Calculated properties

DFT (r2SCAN) predicts that the Ni-Pd-Zn compound Ni15PdZn4 (space group P4/mmm, #123) has a volume of 11 Å³ per atom.
r2SCAN+rVV10 gives Y6MnAs2 (space group P-62m) a volume of 25 Å³ per atom.
r2SCAN+rVV10 gives InGa2Te3 (space group C2/m) a volume of 32 Å³ per atom.
DFT (r2SCAN) predicts that Sr2ZnSi3 (space group Fmmm) has a volume of 23 Å³ per atom.
DFT (r2SCAN) gives the Cu-Ag compound Cu3Ag (space group P21/m, #11) a volume of 13 Å³ per atom.
r2SCAN+rVV10 predicts that BaGa2I4 (space group C2/m) has a volume of 42 Å³ per atom.
r2SCAN+rVV10 predicts that tantalum(V) bromide (space group C2/m, #12) has a volume of 31 Å³ per atom. In the lab, it shows a volume of 31.43 Å³/atom (293 K, diffraction).
DFT (r2SCAN) gives the Sc-Ir-Ga compound Sc2Ir3Ga5 (space group Cmc21, #36) a volume of 17 Å³ per atom.
DFT (r2SCAN) predicts that the Cr-Mn-Ni compound CrMnNi6 (space group P4/mmm, #123) has a volume of 11 Å³ per atom.
DFT (r2SCAN) gives rubidium gold oxide (Rb12Au6O) (space group R-3, #148) a volume of 45 Å³ per atom.
DFT (r2SCAN) gives magnesium copper germanide (MgCu5Ge2) (space group P4/mmm, #123) a volume of 13 Å³ per atom.
r2SCAN+rVV10 predicts that barium copper telluride (BaCuTe2) (space group I-4m2, #119) has a volume of 30 Å³ per atom.
DFT (r2SCAN) predicts that the Ba-Mg-Au-Sn compound BaMg2Au2Sn2 (space group R-3m, #166) has a volume of 25 Å³ per atom.
DFT (r2SCAN) gives the Ni-Pd-Cu compound NiPd3Cu2 (space group Cmmm, #65) a volume of 13 Å³ per atom.
DFT (r2SCAN) predicts that lanthanum rhodium silicide (La4RhSi3) (space group Pmm2, #25) has a volume of 26 Å³ per atom.
DFT (r2SCAN) predicts that Sr2Mn2P2N (space group C2/m) has a volume of 19 Å³ per atom.
DFT (r2SCAN) gives the Nb-Au compound Nb3Au (space group Cmmm, #65) a volume of 18 Å³ per atom. In experiments on Nb3Au (Pm-3n), the volume is 17.73 Å³/atom (diffraction).
r2SCAN+rVV10 predicts that C34H26F2N10O4Pd (space group P-1, #2) has a volume of 10 Å³ per atom.
r2SCAN+rVV10 predicts that C12H8CuN6O7 (space group C2/c) has a volume of 10 Å³ per atom.
DFT (r2SCAN) gives AgPH2Se4 (space group P1, #1) a volume of 24 Å³ per atom.
DFT (r2SCAN) gives the Ti-Ir-Pd-Zn compound TiIrPdZn (space group I-4m2, #119) a volume of 14 Å³ per atom.
DFT (r2SCAN) predicts that Rb3Sr3IO8 (space group R-3m, #166) has a volume of 20 Å³ per atom.
r2SCAN+rVV10 predicts that AuSbSe (space group Pc, #7) has a volume of 26 Å³ per atom.
DFT (r2SCAN) gives Ag2Mg2AsO6 (space group C2/m, #12) a volume of 12 Å³ per atom.